Simulation summary

Q: What does PBEsol give for an atomically thin sheet of sodium hexachloroniobate(V) (in-plane εxx = εyy = +1.5%)?
A: The computed band gap Eg is 2.3 eV.

Q: What does PBE give for the copper manganese antimonide CuMnSb in F-43m (remark: not the ground state)?
A: The computed band gap Eg is 0.0 eV.
In experiments on it, the band gap is 0 eV (a metal, no gap).

Task: estimate the r2SCAN result for Ga2Al2SbPAs2 in Fmm2.
Answer: computed band gap Eg 1.1 eV

Task: estimate the LAK result for the hafnium titanium sulfide Hf2TiS6 in C2/m ((001) biaxial strain, ε∥ = +2%, ε⊥ = 0).
Answer: computed band gap Eg 0.9 eV

Q: What does PBEsol give for In5PAs2Sb2 in Imm2?
A: The computed band gap Eg is 0.0 eV.

Task: estimate the LDA result for cubic yttrium sesquioxide.
Answer: computed band gap Eg 4.0 eV
Experimentally, Y2O3 (Ia-3) has a band gap of 5.6 eV (approximate).

Task: estimate the SCAN result for CdSn3S2Se2 in R-3m ((0001) plane strained biaxially by -1%).
Answer: computed band gap Eg 0.0 eV

Q: What does LDA give for Pd2CuSn intermetallic in P3m1 (P = 8 GPa)?
A: The computed band gap Eg is 0.0 eV.

Q: What does PBE+D3(BJ) give for BaSiN2 in P3m1 (in the PbSiN2 lattice) (remark: doubtful: the gap is so narrow that the bands may be crossed or inverted)?
A: The computed band gap Eg is 0.0 eV.
When unstrained BaSiN2 (Cmce) is measured, the band gap is 4.1 eV (powder, diffuse reflectance).

Task: estimate the PBEsol result for the sodium osmium oxide Na2OsO4 in P-62m ((0001) plane strained biaxially by -3.6%).
Answer: computed band gap Eg 0.3 eV

Q: What does PBE0@PBE give for Zn2SnSiO6 in R3 (+2.25% [0001]/[1-100] shear strain)?
A: The computed band gap Eg is 4.4 eV.

Q: What does PBE0@PBE give for GaBP2 in R3m?
A: The computed band gap Eg is 1.8 eV.

Task: estimate the PBE+D3(BJ) result for the indium gallium selenide InGaSe2 in R3m ((0001) plane strained biaxially by +2%) (remark: doubtful: the gap is so narrow that the bands may be crossed or inverted).
Answer: computed band gap Eg 0.1 eV

Q: What does PBE give for the gold cobalt arsenide AuCoAs2 in P-3m1 ((10-10) biaxial strain, ε∥ = +3%, ε⊥ = 0)?
A: The computed band gap Eg is 0.0 eV.

Q: What does B3LYP give for MgY2GeO6 in P4/mmm?
A: The computed band gap Eg is 4.7 eV.

Q: What does MS2 give for an atomically thin sheet of Bi2Te2Se (in-plane εxx = εyy = +1%)?
A: The computed band gap Eg is 1.0 eV.

Task: estimate the HSE06@PBE result for the indium gallium aluminum sulfide In2GaAlS6 in Cm ((010) plane strained biaxially by +3%).
Answer: computed band gap Eg 1.8 eV

Task: estimate the HSE06 result for the yttrium scandium gallium nitride YScGa4N6 in Cm.
Answer: computed band gap Eg 3.7 eV

Task: estimate the GW (G₀W₀@LDA) result for the hafnium tin oxide HfSnO4 in P-4m2.
Answer: computed band gap Eg 3.0 eV

Q: What does PBE0@PBE give for sodium monosilicide in I4_1/acd?
A: The computed band gap Eg is 2.0 eV.

Q: What does r2SCAN+D3(BJ) give for cubic strontium difluoride in Fm-3m?
A: The computed band gap Eg is 7.7 eV.

Q: What does revPBE give for spinel trizirconium tetranitride?
A: The computed band gap Eg is 0.7 eV.
Experiment gives Zr3N4 (phase not stated) a band gap of 2.2 eV (approximate value).

Q: What does RPBE give for rocksalt silver monochloride in Fm-3m ((110) biaxial strain, ε∥ = +3%, ε⊥ = 0)?
A: The computed band gap Eg is 1.2 eV.
When unstrained AgCl (Fm-3m) is measured, the band gap is 3.2 eV (298 K).

Task: estimate the r2SCAN result for the titanium niobium vanadium nitride Ti2NbVN4 in C2/m ((100) plane strained biaxially by +1.6%).
Answer: computed band gap Eg 0.0 eV